TlInBr4 (thallium indium bromide) (P2/c, monoclinic) by r2SCAN+rVV10 -> mean atomic volume 35.1 Å³ per atom
Ba2BiRuO6 (barium bismuth ruthenium oxide) (Fm-3m, cubic) by r²SCAN -> mean atomic volume 15.3 Å³ per atom; vs expt.: Ba2BiRuO6 (Cmcm): volume = 15.85 Å³/atom (293 K, diffraction)
HgIn2SnI4 (mercury indium tin iodide) (C2/m, monoclinic) by r2SCAN+rVV10 -> mean atomic volume 36.5 Å³ per atom
As2TeSeI2 (Pm, monoclinic) by r2SCAN+rVV10 -> mean atomic volume 31.6 Å³ per atom